Simulation summary

Crystal	Space group	Case	expt.	Theory	Remark	Result
NbHf3CN2	Imm2, #44	neutral V_{Hf} (site 2 of 3), 35-atom simulation cell	-	PBEsol	-	DOS near E_F (about ±0.4 eV) 0.435 states/eV per atom
Ti2Si3	P63/mmc	Mn substituting for Ti, 1 in 16	-	PET-OMat-S (machine-learned potential)	-	ΔE_sub 0.98 eV
SnNi2Pu2 (100)	P4/mbm, #127	10.6 Å thick layer	-	HSE06	not the ground state	magnetic moment 2.08 μ_B/atom
SrCaNi4F12	C2/m	-	-	BLYP	-	maximum local spin moment 1.683 μB
NiNa2H4	I4/mmm, #139	-	-	PBEsol	-	DOS near E_F (about ±0.4 eV) 0.153 states/eV per atom
Ta2Mn2O7 (110)	C2/m, #12	10.5 Å thick layer	-	MACE-MPA-0 (machine-learned potential)	not the ground state	E_surf 0.78 J/m2
Ta2HfN (100)	P4/nmm, #129	8.1 Å thick layer	-	PET-OMAD-S (machine-learned potential)	-	E_surf 2.58 J/m2
Al4Cu3Ru	P4/mmm, #123	neutral Cu_{Ru}, 32-atom simulation cell	-	HSE06	-	DOS near E_F (about ±0.4 eV) 0.229 states/eV per atom
WPt5	Cmmm	(010) surface, 17.6 Å film	-	PBEsol	-	workfunction 5.23 eV
Ta8Zn	I4/mmm	neutral O interstitial, 27-atom cell, Zn-rich	-	MACE-MPA-0 (machine-learned potential)	-	formation energy E_f -2.77 eV
PtLaGe3 (110)	P2/m, #10	12.0 Å thick layer	-	OFR2	-	calculated band gap E_g 0.00 eV
Pt3RhCa2	R-3m, #166	neutral V_{Pt}, 24-atom supercell, referenced to the pure elements	-	LDA	doubtful: it includes the strain energy of another functional's geometry	formation energy E_f 2.97 eV
Ga3ZnCo4 (110)	P4/mmm, #123	10.0 Å thick layer	-	HSE06	-	DOS near E_F (about ±0.2 eV) 0.348 states/eV per atom
ordered Sc2AgIn0.5Al0.5 (10-10)	R-3m, #166	4.2 Å thick layer	-	PBEsol	-	E_surf 1.45 J/m2
Co3Nb (0001)	R-3m, #166	20.5 Å thick layer	-	r2SCAN	doubtful	workfunction 4.89 eV
NiAs-type niobium(II) sulfide	-	-	volume 15.42 Å³/atom (diffraction)	PBEsol	-	V/N 15.1 Å³/atom